First-principles data

When LaIrSi3 in I4mm is calculated with r²SCAN (remark: metallic, and in good metals electrons carry most of the heat), the bulk over shear modulus is 1.79, the longitudinal sound speed is 5.45 km/s, the transverse sound speed is 3.08 km/s, the mean sound speed is 3.43 km/s, the Debye temperature is 389 K and the minimum lattice thermal conductivity is 0.94 W/(m K). Measurements on it find a Debye temperature of 385 K (calorimetric).
When MgCu4ZnIn2 in P4/mmm is calculated with r²SCAN (remark: metallic, and in good metals electrons carry most of the heat), the bulk over shear modulus is 2.64, the longitudinal sound speed is 4.41 km/s, the transverse sound speed is 2.21 km/s, the mean sound speed is 2.48 km/s, the Debye temperature is 299 K and the minimum lattice thermal conductivity is 0.81 W/(m K).
We ran r²SCAN on TiNi4Zn in F-43m (remark: metallic, and in good metals electrons carry most of the heat) and found that its bulk over shear modulus is 2.23, its longitudinal sound speed is 6.19 km/s, its transverse sound speed is 3.28 km/s, its mean sound speed is 3.66 km/s, its Debye temperature is 479 K and its minimum lattice thermal conductivity is 1.4 W/(m K).
We ran r²SCAN+rVV10 on In2Sb in P-3m1 (remark: metallic, and in good metals electrons carry most of the heat) and found that its bulk over shear modulus is 2.49, its longitudinal sound speed is 3.07 km/s, its transverse sound speed is 1.57 km/s, its mean sound speed is 1.76 km/s, its Debye temperature is 172 K and its minimum lattice thermal conductivity is 0.37 W/(m K).
When Sr2Pd3Cu in R-3m is calculated with r²SCAN (remark: metallic, and in good metals electrons carry most of the heat), the bulk over shear modulus is 2.53, the longitudinal sound speed is 4.04 km/s, the transverse sound speed is 2.06 km/s, the mean sound speed is 2.31 km/s, the Debye temperature is 254 K and the minimum lattice thermal conductivity is 0.62 W/(m K).
When La8Bi3Te4Se in R-3m is calculated with r²SCAN+rVV10 (remark: metallic, and in good metals electrons carry most of the heat), the bulk over shear modulus is 1.90, the longitudinal sound speed is 3.76 km/s, the transverse sound speed is 2.09 km/s, the mean sound speed is 2.32 km/s, the Debye temperature is 214 K and the minimum lattice thermal conductivity is 0.42 W/(m K).
We ran r²SCAN on Y2TeO6 in P212121 and found that its bulk over shear modulus is 2.10, its longitudinal sound speed is 6.43 km/s, its transverse sound speed is 3.47 km/s, its mean sound speed is 3.87 km/s, its Debye temperature is 488 K and its minimum lattice thermal conductivity is 1.3 W/(m K).
We ran r²SCAN+rVV10 on Ba2CuAuAs2 in P-6m2 (remark: metallic, and in good metals electrons carry most of the heat) and found that its bulk over shear modulus is 1.73, its longitudinal sound speed is 3.82 km/s, its transverse sound speed is 2.18 km/s, its mean sound speed is 2.42 km/s, its Debye temperature is 243 K and its minimum lattice thermal conductivity is 0.52 W/(m K).
We ran r²SCAN+U on Co-åkermanite (Ca2CoSi2O7) and found that its bulk over shear modulus is 2.83, its longitudinal sound speed is 6.54 km/s, its transverse sound speed is 3.21 km/s, its mean sound speed is 3.60 km/s, its Debye temperature is 458 K and its minimum lattice thermal conductivity is 1.3 W/(m K).
We ran r²SCAN on Ag2Au2Zn7 in C2/m (remark: metallic, and in good metals electrons carry most of the heat) and found that its bulk over shear modulus is 3.83, its longitudinal sound speed is 3.80 km/s, its transverse sound speed is 1.67 km/s, its mean sound speed is 1.89 km/s, its Debye temperature is 227 K and its minimum lattice thermal conductivity is 0.65 W/(m K).
We ran r²SCAN on Eu2BiS4 in Pnma (remark: metallic, and in good metals electrons carry most of the heat) and found that its bulk over shear modulus is 1.87, its longitudinal sound speed is 4.15 km/s, its transverse sound speed is 2.32 km/s, its mean sound speed is 2.58 km/s, its Debye temperature is 265 K and its minimum lattice thermal conductivity is 0.58 W/(m K).
When Zr3Ti2Al4 in C2/m is calculated with r²SCAN (remark: metallic, and in good metals electrons carry most of the heat), the bulk over shear modulus is 1.60, the longitudinal sound speed is 6.45 km/s, the transverse sound speed is 3.76 km/s, the mean sound speed is 4.17 km/s, the Debye temperature is 468 K and the minimum lattice thermal conductivity is 1.1 W/(m K).
When Ca3Ga3Si2 in Cmcm is calculated with r²SCAN (remark: metallic, and in good metals electrons carry most of the heat), the bulk over shear modulus is 1.41, the longitudinal sound speed is 5.45 km/s, the transverse sound speed is 3.29 km/s, the mean sound speed is 3.64 km/s, the Debye temperature is 383 K and the minimum lattice thermal conductivity is 0.84 W/(m K).
When K2Na2P4O12·2H2O in P-1 is calculated with r²SCAN, the bulk over shear modulus is 1.92, the longitudinal sound speed is 4.45 km/s, the transverse sound speed is 2.47 km/s, the mean sound speed is 2.75 km/s, the Debye temperature is 349 K and the minimum lattice thermal conductivity is 0.95 W/(m K).
We ran r²SCAN on ZnZrNb2O8 in P2 and found that its bulk over shear modulus is 2.99, its longitudinal sound speed is 6.55 km/s, its transverse sound speed is 3.15 km/s, its mean sound speed is 3.54 km/s, its Debye temperature is 465 K and its minimum lattice thermal conductivity is 1.4 W/(m K).
We ran r²SCAN on La2Pd4GaSi3 in P-4m2 (remark: metallic, and in good metals electrons carry most of the heat) and found that its bulk over shear modulus is 2.89, its longitudinal sound speed is 4.88 km/s, its transverse sound speed is 2.38 km/s, its mean sound speed is 2.67 km/s, its Debye temperature is 300 K and its minimum lattice thermal conductivity is 0.76 W/(m K).
When Fe3Ir in Immm is calculated with r²SCAN (remark: metallic, and in good metals electrons carry most of the heat), the bulk over shear modulus is 2.12, the longitudinal sound speed is 5.43 km/s, the transverse sound speed is 2.92 km/s, the mean sound speed is 3.26 km/s, the Debye temperature is 416 K and the minimum lattice thermal conductivity is 1.2 W/(m K).
We ran r²SCAN on Ti6AuAl5 in P2/m (remark: metallic, and in good metals electrons carry most of the heat) and found that its bulk over shear modulus is 1.59, its longitudinal sound speed is 6.51 km/s, its transverse sound speed is 3.81 km/s, its mean sound speed is 4.23 km/s, its Debye temperature is 497 K and its minimum lattice thermal conductivity is 1.2 W/(m K).
When SrMgGe in P4/nmm is calculated with r²SCAN, the bulk over shear modulus is 1.31, the longitudinal sound speed is 4.76 km/s, the transverse sound speed is 2.93 km/s, the mean sound speed is 3.23 km/s, the Debye temperature is 324 K and the minimum lattice thermal conductivity is 0.67 W/(m K).
We ran r²SCAN on Ti6Sn2P in P-62m (remark: metallic, and in good metals electrons carry most of the heat) and found that its bulk over shear modulus is 2.24, its longitudinal sound speed is 5.89 km/s, its transverse sound speed is 3.11 km/s, its mean sound speed is 3.48 km/s, its Debye temperature is 399 K and its minimum lattice thermal conductivity is 1.0 W/(m K).
When DyZnTl in P63/mmc is calculated with r²SCAN (remark: metallic, and in good metals electrons carry most of the heat), the bulk over shear modulus is 1.51, the longitudinal sound speed is 3.59 km/s, the transverse sound speed is 2.13 km/s, the mean sound speed is 2.36 km/s, the Debye temperature is 248 K and the minimum lattice thermal conductivity is 0.55 W/(m K).
We ran r²SCAN on Sr5LaMg6 in Immm (remark: metallic, and in good metals electrons carry most of the heat) and found that its bulk over shear modulus is 1.71, its longitudinal sound speed is 3.78 km/s, its transverse sound speed is 2.17 km/s, its mean sound speed is 2.41 km/s, its Debye temperature is 217 K and its minimum lattice thermal conductivity is 0.41 W/(m K).
We ran r²SCAN on YRuRhGa2 in I-4m2 (remark: metallic, and in good metals electrons carry most of the heat) and found that its bulk over shear modulus is 3.62, its longitudinal sound speed is 4.66 km/s, its transverse sound speed is 2.09 km/s, its mean sound speed is 2.36 km/s, its Debye temperature is 269 K and its minimum lattice thermal conductivity is 0.72 W/(m K).
When SrAgSb in P-62m is calculated with r²SCAN+rVV10 (remark: metallic, and in good metals electrons carry most of the heat), the bulk over shear modulus is 1.71, the longitudinal sound speed is 3.75 km/s, the transverse sound speed is 2.15 km/s, the mean sound speed is 2.39 km/s, the Debye temperature is 237 K and the minimum lattice thermal conductivity is 0.50 W/(m K). In the lab, SrAgSb (P63/mmc) shows a longitudinal speed of sound of 3.803 km/s (polycrystal, 295 K, ultrasonic pulse), a transverse speed of sound of 2.236 km/s (polycrystal, 295 K, ultrasonic pulse) and a Debye temperature of 243 K (polycrystal, from elastic constants, from room-temperature ultrasonic sound velocities).